Crystal	Symmetry	Case	Method	Remark	Result	lab value
tetragonal CsO$_{2}$	I4/mmm	-	optB88-vdW	-	μ$_{spin}$(O) 0.33 Bohr magnetons	-
B1 RbCl	-	-	revPBE	-	static k value 6.8	static permittivity 5.2 (NaCl type)
tetragonal Fe$_{2}$As	P4/nmm	-	vdW-DF3-opt2	-	speed of sound for longitudinal waves 5.05 km s⁻¹; transverse sound velocity 2.22 km s⁻¹; Θ$_{D}$ 318 K	Debye temperature 296 K (polycrystal, calorimetric, low-temperature specific heat)
hexagonal ReB$_{4}$	P6$_{3}$/mmc	-	HSEsol	-	elastic modulus C$_{33}$ 1118 GPa; elastic modulus C$_{44}$ 216 GPa; elastic modulus C$_{66}$ 250 GPa	-
monoclinic Ba$_{3}$V$_{4}$O$_{13}$	C2/c	-	PBE+U	it relaxed far from the starting structure; of the electrons alone, at long wavelengths	index of refraction 1.85; optical anisotropy Δn 0.0516	-
monoclinic Bi$_{7}$O$_{5}$F$_{11}$	C2	-	BEEF-vdW	it relaxed far from the starting structure	formation energy per atom -2.14 eV per atom	-
trigonal Cu$_{3}$Mg(OH)$_{6}$Cl$_{2}$	P-3m1	-	BEEF-vdW	-	μ$_{spin}$(Cu) 0.63 Bohr magnetons	-
anti-CdI2-type Ta$_{2}$C	-	-	r²SCAN+D3	-	cell length a 3.099 Å; unit-cell edge length c 4.926 Å	a = 3.1, c = 4.94 Å (CdI2 type (C6))
L12 Ni$_{3}$Si	-	-	r²SCAN+D3	-	aggregate shear modulus 123 GPa; E$_{iso}$ 318 GPa; isotropic transverse contraction ratio 0.289; elastic modulus C$_{11}$ 364 GPa; elastic modulus C$_{12}$ 195 GPa; elastic modulus C$_{13}$ 195 GPa	Young's modulus 139.3 GPa
monoclinic Li$_{2}$In$_{2}$GeS$_{6}$	Cc	on the r2SCAN structure	mTASK	-	theoretical band gap 3.63 eV	band gap 3.45 eV (powder)
CsCl-type TmCd	Pm-3m	-	revTPSS	-	K$_{0}$ 69 GPa	-
BaTm2CuO5	Pnma	-	HSE06+D3	-	atomic volume 12.7 Å³/atom	volume 13.28 Å³/atom (diffraction)
alpha-quartz GeO2	P3121	-	B3LYP	-	theoretical minimum direct band gap 5.62 eV	band gap 6.6 eV (hexagonal, quartz type)
zinc-blende GaSb	F-43m	-	BEEF-vdW	-	formation energy per atom -0.18 eV per atom	formation enthalpy -44 kJ/mol (zincblende, 298 K)
marcasite-type RuAs2	Pnnm	-	DFT (PBE)	-	theoretical band gap 0.45 eV	band gap 0.69 eV (powder, temperature-dependent resistivity)
orthorhombic Fe$_{2}$TiO$_{4}$	Imma	-	PBE0	-	atomic volume 11.1 Å³/atom	Fe2TiO4 (Fd-3m): volume 11.14 Å³/atom (diffraction)
orthorhombic MgFe$_{2}$O$_{4}$	Imma	-	PBE0	-	theoretical band gap 3.48 eV	-
monoclinic K$_{2}$SiO$_{3}$	P2$_{1}$/c	-	DFT (LDA)	-	formation energy per atom -2.62 eV per atom	K2SiO3 (phase not stated): formation enthalpy -357.1 kcal/mol (single crystal, 298 K)
half-Heusler TiNiSn	F-43m	-	rVV10	-	speed of sound for longitudinal waves 5.48 km s⁻¹; transverse sound velocity 3.05 km s⁻¹; Θ$_{D}$ 388 K	Debye temperature 417 K (calorimetric, low-temperature specific heat)
rhombohedral SnP$_{2}$S$_{6}$	R3	on the r2SCAN+rVV10 structure	LC-ωPBE	-	theoretical band gap 7.01 eV	band gap 2.3 eV (layered rhombohedral R3, single crystal, UV-Vis-NIR transmission)
B2 ZrIr	-	on the r2SCAN structure	RPA	-	cohesive energy E$_{coh}$ 7.42 eV per atom	-
L10 FePt	P4/mmm	-	r²SCAN0	-	cell length a 2.756 Å; unit-cell edge length c 3.754 Å	a = 2.724, c = 3.72 Å (diffraction)
orthorhombic CsDyCdSe$_{3}$	Cmcm	on the r2SCAN+rVV10 structure	CAM-B3LYP	4f levels left out	theoretical band gap 5.70 eV	band gap 2.57 eV (single crystal, (010) face)
NaCl-type CaTe	-	-	DFT (PBEsol)	-	formation energy per atom -1.66 eV per atom	formation enthalpy -263.6 kJ/mol (B1, 298.15 K)
Heusler Co$_{2}$TiSn	Fm-3m	-	AM05	-	net magnetization 0.49 Bohr magnetons per atom	saturation moment per atom 0.5 μB (low temperature compared to Tc, SQUID magnetometry)
Cs2AgBiCl6 double perovskite	Fm-3m	-	RPBE	-	elastic modulus C$_{33}$ 17.0 GPa; elastic modulus C$_{44}$ 7.0 GPa; elastic modulus C$_{66}$ 7.0 GPa	C44 8.6 GPa (give or take 1, at 293 K, by Brillouin light scattering, on a single crystal)
cubic Cs$_{2}$TeI$_{6}$	Fm-3m	-	revTPSS	-	formation energy per atom -0.87 eV per atom	-
orthorhombic CaZrO$_{3}$	Pnma	-	revPBE	-	K$_{0}$ 142 GPa	bulk modulus 154 GPa (high-pressure diffraction)
tetragonal Hf$_{2}$Au	I4/mmm	-	PET-MAD (a learned potential that was trained on r²SCAN), at its own relaxed structure and not DFT's	-	atomic volume 20.2 Å³/atom	volume 20.19 Å³/atom (diffraction)
wurtz-stannite Li$_{2}$CdGeS$_{4}$	-	-	LAK	-	formation energy per atom -1.06 eV per atom	-
wurtz-kesterite Li$_{2}$ZnSnSe$_{4}$	-	-	r²SCAN+D3	-	atomic volume 24.3 Å³/atom	volume 24.45 Å³/atom (296 K, diffraction)
L12 FeNi3	Pm-3m	-	revPBE+D3	-	aggregate shear modulus 112 GPa; E$_{iso}$ 287 GPa; isotropic transverse contraction ratio 0.279; elastic modulus C$_{11}$ 308 GPa; elastic modulus C$_{12}$ 171 GPa; elastic modulus C$_{13}$ 171 GPa	C11 246 GPa (298 K), C12 148 GPa (298 K)